Nb4TiMo in P-3m1 by PBEsol -> atomic volume 16.8 Å³ per atom
MgHfZn in I4mm by r2SCAN+rVV10 -> atomic volume 18.7 Å³ per atom
Ca2ScC3 in Immm, orthorhombic by LDA -> atomic volume 15.5 Å³ per atom
Sr2SiO4 in I4/mmm by rigid-ion Morse (force field) -> atomic volume 12.5 Å³ per atom
Ga5AlPAs5 in P3m1, trigonal by r2SCAN -> atomic volume 22.3 Å³ per atom
Y2Rh3Ge in R-3m, rhombohedral by r2SCAN -> atomic volume 17.7 Å³ per atom
PbTe in P63/mmc, hexagonal by PBEsol0 -> atomic volume 33.8 Å³ per atom; vs measured: PbTe (Fm-3m): volume = 33.90 Å³/atom (diffraction)
LaLuZrGa2 in I-4m2, tetragonal, at 4 GPa by r2SCAN+SOC -> atomic volume 23.6 Å³ per atom
Ti2WPd3Ge3 in Amm2, orthorhombic by HSE06 -> atomic volume 15.3 Å³ per atom
AgCuIn2S4 in I-4, tetragonal by r2SCAN+rVV10+SOC -> atomic volume 22.5 Å³ per atom
Ag2Al2STeSe2 in C2, monoclinic, -1% biaxial strain in the (001) plane by r2SCAN -> atomic volume 24.9 Å³ per atom
B1 CdO by BLYP -> atomic volume 14.2 Å³ per atom; vs measured: volume = 12.94 Å³/atom (diffraction)